At the AM05 level, fluorite-type PtSn2 shows a cell volume per atom of 22.3 Å³ per atom. Experimentally, PtSn2 (Fm-3m) has a volume of 22.19 Å³/atom (diffraction).

At the PET-OMAD-S (machine-learned potential) level, Sr2Ir (C2/m, no. 12) shows a cell volume per atom of 30.4 Å³ per atom.

According to PET-OMat-S (machine-learned potential), Fe2CoNiB4 (Cm, no. 8) has a cell volume per atom of 7.9 Å³ per atom.

At the PBEsol level, CaPdAg (Imma, no. 74) shows a cell volume per atom of 19.6 Å³ per atom.

According to PBEsol, Li2CdPbO4 (Imma, no. 74) (Imma site ordering, fraction of unlike pairs = 62%) has a cell volume per atom of 11.3 Å³ per atom.

At the MACE-MPA-0 (machine-learned potential) level, Pt2NiPdGe2 (P-4m2, no. 115) shows a cell volume per atom of 14.8 Å³ per atom.

According to PBEsol, Mg2ZnO3 (I4/mmm, no. 139) (+0.5% (100) biaxial strain) has a cell volume per atom of 9.6 Å³ per atom.

At the HSE06 level, Zr4Pd4In2BiSb (I-4, no. 82) (+1% (001) biaxial strain) shows a cell volume per atom of 21.8 Å³ per atom.